Computed values

YAuOS in P2221, no. 17; r2SCAN; hole eff. mass (c direction): 0.98 m₀; hole effective mass along the a axis: 1.1 m₀; hole effective mass along [010]: 3.3 m₀
C4H8Cl3GaO in P21/m; r2SCAN+rVV10; hole effective mass along [010]: 6.2 m₀; hole mass 5° off the a-axis: 7.0 m₀; hole effective mass at 5° from the normal to the ab plane: 17 m₀
SnGe2F6 in C2/c, no. 15; r2SCAN+rVV10; hole effective mass perpendicular to the ab plane: 1.1 m₀; hole effective mass along the a axis: 2.5 m₀; hole effective mass along [010]: 12 m₀
C12H9GdN2O8 in Cc; r2SCAN+rVV10; hole eff. mass (c direction): 3.9 m₀; hole effective mass along [010]: 4.6 m₀
TaSb3O8 in Pc, no. 7; r2SCAN; hole effective mass along [010]: 2.5 m₀; hole eff. mass (11° from c): 3.9 m₀; mh* (11° from a*): 9.2 m₀
PbBe2(BO3)2 in P-1, no. 2; r2SCAN; effective hole mass 18° away from the [10−1] direction: 1.4 m₀; effective hole mass 15° away from the [101] direction: 2.0 m₀; mh* (15° from b*): 2.3 m₀
NaLi3Ti2O6 in C2/m, no. 12; r2SCAN; hole effective mass along the a axis: 1.0 m₀; hole effective mass along [010]: 2.2 m₀; hole effective mass perpendicular to the ab plane: 4.8 m₀
BaMg2N2 in I4/mmm; r2SCAN; hole effective mass in the ab plane: 1.1 m₀; hole eff. mass (c direction): 0.91 m₀
WSe2 in P-6m2, no. 187; r2SCAN+rVV10; hole effective mass in the ab plane: 0.84 m₀; hole eff. mass (c direction): 1.8 m₀ [experiment: WSe2 (monolayer, P63/mmc): hole mass 0.45 m_e (monolayer, temperature dependence of Shubnikov-de Haas oscillation amplitude)]
RhSi3P2 in P1, no. 1; r2SCAN; mh* (25° from a*): 0.41 m₀; effective hole mass 6° away from the [10−1] direction: 0.58 m₀; mh* (6° from b): 0.82 m₀
LiTlCl4 in C2/m, no. 12; r2SCAN+rVV10; mh* (6° from a*): 2.0 m₀; hole eff. mass (6° from c): 5.1 m₀; hole effective mass along [010]: 7.4 m₀
FeGeSbO6 in P-31c, no. 163; r2SCAN+U; hole effective mass in the ab plane: 5.5 m₀; hole eff. mass (c direction): 1.7 m₀
BaGa2O3S in Imm2, no. 44; r2SCAN; hole effective mass along the a axis: 2.7 m₀; hole eff. mass (c direction): 13 m₀; hole effective mass along [010]: 18 m₀
Bi2NiScO6 in Pc, no. 7; r2SCAN+U; hole eff. mass (3° from c): 4.6 m₀; hole effective mass along [010]: 4.8 m₀; mh* (3° from a*): 10 m₀
Na5YW4O16 in I41/a, no. 88; r2SCAN; hole effective mass in the ab plane: 14 m₀; hole eff. mass (c direction): 12 m₀
KDyMgCl6 in P-31c; r2SCAN+rVV10; hole effective mass in the ab plane: 13 m₀; hole eff. mass (c direction): 3.8 m₀
ZrNb(PO4)3 in R3c; r2SCAN; hole effective mass in the ab plane: 5.9 m₀; hole eff. mass (c direction): 5.3 m₀
FePdCl5 in C2/c, no. 15; r2SCAN+U+rVV10; hole effective mass along [010]: 3.5 m₀; effective hole mass 7° away from the [101] direction: 5.0 m₀; effective hole mass 10° away from the [10−1] direction: 11 m₀
Na2AgBr3 in Immm, no. 71; r2SCAN+rVV10; hole effective mass along [010]: 0.49 m₀; hole effective mass along the a axis: 11 m₀; hole eff. mass (c direction): 22 m₀
C16H24MgN2O8 in P-1, no. 2; r2SCAN+rVV10; effective hole mass 10° away from the [1−1−1] direction: 18 m₀
Sr3TeS2 in P-3m1; r2SCAN+rVV10; hole effective mass in the ab plane: 0.75 m₀; hole eff. mass (c direction): 4.6 m₀
AuSbSe in C2/c; r2SCAN+rVV10; hole effective mass at 7° from the normal to the ab plane: 0.17 m₀; hole effective mass along [010]: 0.53 m₀; hole mass 7° off the a-axis: 1.1 m₀
CeCd3As3 in Cmcm; r2SCAN+rVV10; hole effective mass along the a axis: 26 m₀
K5H4Br in R-3m; r2SCAN+rVV10; hole effective mass in the ab plane: 13 m₀; hole eff. mass (c direction): 5.5 m₀
BaCa3Br8 in R-3m; r2SCAN+rVV10; hole effective mass in the ab plane: 2.0 m₀; hole eff. mass (c direction): 0.69 m₀
K2As2P in Fmmm, no. 69; r2SCAN+rVV10; hole effective mass along [010]: 0.40 m₀; hole effective mass along the a axis: 0.47 m₀; hole eff. mass (c direction): 2.2 m₀
FrReF6 in R-3m, no. 166; r2SCAN; hole effective mass in the ab plane: 45 m₀; hole eff. mass (c direction): 43 m₀
Zn2Cr3O8 in P-1, no. 2; r2SCAN+U; mh* (6° from b): 1.0 m₀; mh* (7° from a*): 2.1 m₀; hole effective mass at 24° from the normal to the ab plane: 9.8 m₀
NaCSO3Cl3·H2O in P21/c; r2SCAN+rVV10; hole effective mass along [010]: 13 m₀; hole eff. mass (c direction): 26 m₀; mh* (⊥ bc plane): 49 m₀
Cs2PdSe8 in I41/acd, no. 142; r2SCAN+rVV10; hole effective mass in the ab plane: 1.6 m₀; hole eff. mass (c direction): 3.1 m₀
Ba2Hf7O16 in R-3, no. 148; r2SCAN; hole effective mass in the ab plane: 2.6 m₀; hole eff. mass (c direction): 15 m₀
Er(OH)3 in P63/m, no. 176; r2SCAN; hole effective mass in the ab plane: 2.3 m₀; hole eff. mass (c direction): 0.65 m₀